Crystal  Symmetry  Case  Functional  Remark  Result  expt.
BiAsO3  P21/c  -  r2SCAN  -  cell volume per atom 15.6 A^3/atom  -
Hf13TaAs14  P63  -  r2SCAN  -  E_form -1.09 eV per atom  -
tetragonal B2 O6 Pd1 Si1  No. 122  (110) slab, same orientation, cut at a different position  r²SCAN+rVV10  may be polar  surface energy σ 1.49 J m⁻²  -
Pb2LuTaO6  R3  -  r²SCAN+rVV10  -  rigidity modulus 47 GPa; Young's modulus 125 GPa  -
calcite-type ScBO₃  -  -  HSEsol  -  E_form -3.26 eV per atom  -
monoclinic Na1 O3 Rb1 Te1  No. 14  -  r²SCAN+rVV10  -  me* 1.03 m0  -
monoclinic Al1 Ca1 O6 Sb1 Sr1  No. 7  -  r2SCAN  -  rigidity modulus 101 GPa; Young's modulus 256 GPa  -
Co2NbGe  Fm-3m  -  r2SCAN  -  cell volume per atom 13.1 A^3/atom  -
orthorhombic As2 Bi14 Mg3 Ni5 O48  No. 65  -  r²SCAN+U  -  bulk elastic modulus 155 GPa  -
Ru3GeSi2  Pmma  -  r2SCAN  -  cell volume per atom 12.8 A^3/atom  -
rhombohedral Ge8 O30 Ta2 Zn9  No. 146  -  r2SCAN  -  E_form -1.93 eV per atom  -
CuSbN2F6  Pnma  -  HSE06  -  calculated band gap 3.76 eV  -
TiVMoN3  R3  (3-1-21) surface  PBEsol  -  surface energy σ 3.26 J m⁻²  -
VMoC  Pna21  -  PBEsol  -  magnetization M 0.00 μ_B/atom  -
Ba3ZnRuIrO9  P-3m1  -  r²SCAN+rVV10  -  ρ 7.48 g/cm3; formation energy ΔEcp relative to the most competing phases 6 meV atom⁻¹; cohesion energy 5.32 eV per atom  -
AgCO2  P21/c  -  HSE06  -  calculated band gap 4.02 eV  -
rhombohedral B4 Ba2 In4 La1 N4  No. 160  -  r2SCAN  the magnetic order is undecided  magnetization M 0.06 μ_B/atom  -
orthorhombic Al2 Cu1 Li1 S5 Zn1  No. 20  phosphorus-on-sulfur substitution  r²SCAN, against HSE06's band edges  -  dopant acceptor ionisation energy from the valence-band edge 0.48 eV; ionization energy of the deepest defect level, measured from the nearer band edge 0.48 eV  -
rhombohedral ordered Mg₀.₅Cd₀.₅S  No. 166  -  r2SCAN  -  ρ 4.40 g/cm3; formation energy ΔEcp relative to the most competing phases 62 meV atom⁻¹; cohesion energy 3.35 eV per atom  -
Ta7V7MoPoO40  Cm  -  r²SCANh  -  E_form -2.68 eV per atom  -
monoclinic O3 W1  No. 14  -  r²SCAN+U+rVV10  -  cell volume per atom 12.7 A^3/atom  O3 W1 (P4/nmm): volume 13.83 Å³/atom (diffraction)
Sr6Mn2TiGe3O18  P3m1  -  HSE06  -  calculated band gap 2.51 eV  -
CsHf5Nb3Zn2Bi4  Pmm2  -  r²SCAN+rVV10  -  E_form -0.15 eV per atom  -
orthorhombic B1 Mg1 O4 Sc1  No. 62  -  r2SCAN  -  E_form -3.23 eV per atom  -